Compound & Symmetry & System & Theory & Remark & Net magnetic moment [μB/atom] & expt. \\
\hline
AlFe12Ga3 & Imm2, orthorhombic & - & PBEsol & - & 1.59 & - \\
(10-10) CoRh surface & P-3m1, trigonal & 9.0 Å thick film & HSE06 & doubtful: the cells may be in different spin or electronic states, so their differences needn't come from the stated change & 1.65 & - \\
(001) C2RhU2 surface & I4/mmm, tetragonal & 18.5 Å thick film & mBEEF & - & 0.54 & - \\
Co2Cu2MgY & Imm2, orthorhombic & - & r2SCAN+SOC & - & 0.31 & - \\
La3Co2Ni4 & C2/m & (010) surface, 5.9 Å film & PBEsol & doubtful: the cell isn't fully relaxed & 0.28 & - \\
(010) BaCrO4Sr surface & P2_1/m, monoclinic & 8.7 Å thick film & HISS & - & 0.29 & - \\
F2NiS6 & C2/m, monoclinic & isolated sheet, 1L & r2SCAN+rVV10 & not the ground state & 0.22 & - \\
(100) Al5Mn2V surface & I4/mmm, tetragonal & 9.5 Å thick film & PBEsol & - & 0.66 & - \\
(010) CdF4Ni surface & Cmmm, orthorhombic & 10.4 Å thick film & HSE06 & - & 0.33 & - \\
TiFe2Ga & Fm-3m & (110) surface, 6.1 Å film & LDA & - & 0.38 & - \\
florenskyite (FePTi) & - & (001) surface plane, 13.4 Å thick film & r2SCAN & doubtful & 0.16 & - \\
CoF6LiMgNa & R3, rhombohedral & - & r2SCAN+rVV10 & - & 0.30 & - \\
(010) FeNi6Pd2 surface & C2/m, monoclinic & 7.1 Å thick film & HSE06 & - & 1.03 & - \\
(11-20) AsC2Cr4Ge surface & P-6m2, hexagonal & 7.3 Å thick film & TM & - & 0.65 & - \\
Co4Ni2PdPt & Pm, monoclinic & - & HSE06 & - & 1.37 & - \\
PrB4 & P4/mbm & - & PBEsol & - & 0.38 & saturation moment per atom 0.42 μB (magnetization) \\